DFT results

- dhcp Pd (P63/mmc): PBE (remark: without LO-TO splitting) top optical phonon 212 cm⁻¹
- AlBNP (P6̄m2): LDA calculated band gap 0.00 eV
- CuPt-ordered In₀.₅Ga₀.₅As: PBE energy of formation -0.27 eV per atom
- rock-salt AgCl (Fm-3m), +0.5% biaxial strain in the (001) plane: LDA (remark: without LO-TO splitting) top optical phonon 140 cm⁻¹ [experimental value: unstrained AgCl (Fm-3m): highest zone-centre phonon = 105 cm⁻¹ (290 K, far-infrared reflection)]